Calculated properties

Crystal, Symmetry, System, Functional, V/N [Å3/atom], experiment
AlSr3As3, Cmce, -, r2SCAN, 29, "volume = 28.48 Å³/atom (200 K, diffraction)"
BiSn2Ca5, I4/mcm, -, r2SCAN, 32, -
NbAgK2S4, Fddd, -, r2SCAN+rVV10, 27, volume = 27.62 Å³/atom (diffraction)
Ba24Zr5RuO36, P-3, -, r2SCAN, 18, -
Cs2Te5, C2/m, -, r2SCAN, 44, -
Nb4TaC5, R-3m, -, r2SCAN, 11, -
Na2Th3Te6, C2/m, -, r2SCAN+rVV10, 34, -
Ti2ZrPb3O9, Pmm2, -, r2SCAN+U, 14, -
CuKO, I4/mmm, -, r2SCAN, 19, volume = 19.82 Å³/atom (diffraction)
In4C3, R-3m, no spin, r2SCAN, 17, -
Nd5Rh8Sn15, Pm, -, r2SCAN, 22, -
anti-Ruddlesden-Popper Ca4Sb2O, I4/mmm, -, r2SCAN, 26, volume = 25.53 Å³/atom (diffraction)